Task: estimate the GGA-PBEsol result for cubic SrVO3 [Pm-3m] (+1.5% [110] uniaxial strain, lateral dimensions fixed).
Answer: avg. NN distance rNN 2.072 angstrom, shortest O–X distance (X in the first shell) 1.908 angstrom and longest center-to-vertex distance in the O coordination polyhedron 1.922 angstrom

Task: estimate the GGA-PBEsol result for La2TiN2Se2 [I4/mmm].
Answer: G_VRH 64.38 GPa, modulus of elasticity (Hill average) 160.6 GPa, elastic stiffness constant C11 235.1 GPa, elastic stiffness constant C12 122.7 GPa, elastic stiffness constant C13 46.39 GPa and elastic stiffness constant C33 128.5 GPa

Task: estimate the HSE06+D3 result for C4H12Ag2N4O8Pt [P21/c] (1.5 GPa).
Answer: average volume per atom 9.8 Å^3/atom
When C4H12Ag2N4O8Pt (P21/c) at ambient pressure is measured, the volume is 10.39 Å³/atom (120 K, diffraction).

Task: estimate the r²SCAN result for the lead molybdenum fluoride PbMoF6 [I4/m].
Answer: computed band gap 0.62 eV

Task: estimate the r²SCAN result for intermetallic La4Ag2PbGa [R-3m] (+3.6% uniaxial strain parallel to [11-20]).
Answer: unit cell dimension c 26.50 angstrom, density 7.497 g/cm³, avg. NN distance rNN 3.236 angstrom, shortest Ag–X distance (X in the first shell) 3.235 angstrom, longest center-to-vertex distance in the Ag coordination polyhedron 3.928 angstrom and mean ε_trans -1.356 %

Q: What does r2SCAN+rVV10 give for WMoAs2Br2 [P3m1] (under biaxial strain of -2% in the (0001) plane)?
A: The conduction-band effective mass is 0.44 m0.

Task: estimate the vdW-DF-C09 result for AlIn5N5As [P-6m2].
Answer: computed band gap 0.00 eV

Task: estimate the BEEF-vdW result for intermetallic CoRuNi2 [Pm] (remark: doubtful: it includes the strain energy of another functional's geometry).
Answer: formation energy 0.13 eV atom⁻¹

Q: What does GGA-PBEsol give for intermetallic FePtNi4 [Cmmm] (under biaxial strain of +1.5% in the (100) plane)?
A: The net spin moment is 0.97 Bohr magnetons per atom.

Q: What does DD-PBE0 give for C5FeO5 [C2/c] (1 GPa)?
A: The computed lowest direct bandgap is 6.629 eV.

Q: What does LDA give for Au4Ag4Sn [I4/mmm]?
A: The D(E) averaged from about 0.2 eV below to about 0.2 eV above EF is 0.281 states/eV per atom.

Q: What does HSE give for BeCd5Te6 [P3m1]?
A: The computed lowest direct bandgap is 1.690 eV and the hole effective mass mh* harmonically averaged over directions is 0.296 m0.

Q: What does r²SCAN give for Na4C4P3N [Amm2]?
A: The conduction-band effective mass is 1.33 m0.

Task: estimate the MEAM (force field) result for MnFe6Co [Pmm2].
Answer: G_VRH 79.16 GPa, modulus of elasticity (Hill average) 206.9 GPa, Hill-averaged Poisson ratio 0.307, polycrystalline P-wave velocity 5.975 km/s, aggregate shear-wave velocity VS 3.154 km/s and elastic-constant Debye temperature TD 462.3 K

Q: What does PET-OMAD-S (machine-learned potential) give for BaTl2O4 [Cmcm]?
A: The average volume per atom is 15.6 Å^3/atom.

Q: What does SevenNet-l3i5 (machine-learned potential) give for intermetallic NiAg3 [P63/mmc]?
A: The average volume per atom is 16.3 Å^3/atom.